Computed values

[r2SCAN+SOC] MnPd2Pb (Fm-3m): average DOS within approximately ±0.2 eV of the Fermi level = 0.441 states/eV per atom, largest atomic spin magnetic moment = 4.231 Bohr magnetons, maximum absolute site-resolved orbital moment m_orb = 0.008 Bohr magnetons
[MACE-MPA-0 (machine-learned potential)] LaYCdZn (P4mm) (remark: without LO-TO splitting): highest Γ-point phonon frequency = 124 cm⁻¹
[BLYP] Ca2AuAg (P4/mmm): computed band gap = 0.00 eV
[DFT (LDA)] SiF4 (I-43m), P = 8 GPa (remark: without LO-TO splitting): highest Γ-point phonon frequency = 978 cm⁻¹
[DFT (PBEsol)] TaNbGe (Fmmm): formation energy from the elements = -0.39 eV/atom
[DFT (LDA)] Ru2O2IBr3 (P1): volume per atom = 19.9 Å³ per atom
[PET-OMAD-S (machine-learned potential)] ScZrV2As2 (I4mm): G_VRH = 62.97 GPa, polycrystalline Young's modulus (Hill) = 164.4 GPa, stiffness matrix element C11 = 183.7 GPa, stiffness matrix element C12 = 151.1 GPa, stiffness matrix element C13 = 85.06 GPa, stiffness matrix element C33 = 256.9 GPa
[vdW-DF-C09] Mg2NF (I41/amd), P = 20 GPa: volume per atom = 9.5 Å³ per atom; vs lab value: Mg2NF (I41/amd) at ambient pressure: volume = 11.00 Å³/atom (diffraction)